Simulation summary

PET-OMAD-S (machine-learned potential) run on Ag3P11 in Cm, #8, pressure: 4.5 GPa finished: cell volume per atom = 18.5 Å^3/atom [experiment: Ag3P11 (Cm) at ambient pressure: volume = 20.31 Å³/atom (diffraction)]
DFT-r2SCAN run on ZnSnPb2Te4 in P4/mmm, #123, pressure: 4 GPa finished: cell volume per atom = 29.4 Å^3/atom
r²SCAN-L run on BiSrO3 in P21/c, #14, (010) biaxial strain, ε = +3% finished: cell volume per atom = 16.1 Å^3/atom [experiment: unstrained BiSrO3 (P21/c): volume = 15.38 Å³/atom (diffraction)]
DFT-PBEsol run on Ni3Hf2Y2 in R-3m, #166 finished: cell volume per atom = 19.5 Å^3/atom
r²SCAN+rVV10 run on GeO in Cmce, #64 finished: cell volume per atom = 14.6 Å^3/atom
DFT-PBEsol run on Cr4GeC2As in P-6m2, #187 finished: cell volume per atom = 10.9 Å^3/atom
rev-vdW-DF2 run on C10H4Cl5NO2S in P-1, #2, -1% strain applied along the [001] axis finished: cell volume per atom = 14.9 Å^3/atom [experiment: unstrained C10H4Cl5NO2S (P-1): volume = 15.86 Å³/atom (294 K, diffraction)]
rigid-ion Morse (force field) run on ZrO2 in Pbca, #61 finished: cell volume per atom = 13.3 Å^3/atom [experiment: ZrO2 (P21/c): volume = 11.73 Å³/atom (298 K, diffraction)]